Simulation summary

r2SCAN predicts that Ba2Pt6SnGe [C2/m] has an a of 12.47 Å, a cell length b of 5.668 Å and a lattice parameter c of 8.536 Å. r2SCAN gives a Br substitutional on Se (Br_Se) (next to 4 Ca) in BaCa2MgSe4 [No. 63] (1 in every 16 substituted) an a of 4.289 Å, a cell length b of 14.36 Å, a lattice parameter c of 14.70 Å, an avg. dopant–NN distance (4 neighbors) of 3.057 Å and a lattice volume change on a per-atom basis of 0.004 %. r2SCAN predicts that InSnSb [No. 186] has an a of 4.297 Å and a lattice parameter c of 11.23 Å. r2SCAN gives Sr2H3NO6 [No. 189] an a of 6.597 Å and a lattice parameter c of 3.555 Å. Experimentally, Sr2H3NO6 (P-62m) has a = 6.604, c = 3.558 Å (single crystal, single-crystal X-ray diffraction).